With r2SCAN, we obtain for CaZrN₂ (I4₁/amd) an electronic permittivity of 9.75, a lowest optical vibration of -213 cm⁻¹, a highest vibration at Γ, with the longitudinal shift of 639 cm⁻¹, a largest principal refractive index of 3.24 and a largest principal Born charge of Zr of 6.13 e.
Experiment gives Ag2Se (P212121) a formation enthalpy of -43 kJ/mol (298 K, thermochemical tables). With HSE06, we obtain for Ag₂Se (I4₁/amd) a formation energy of -0.13 eV/atom.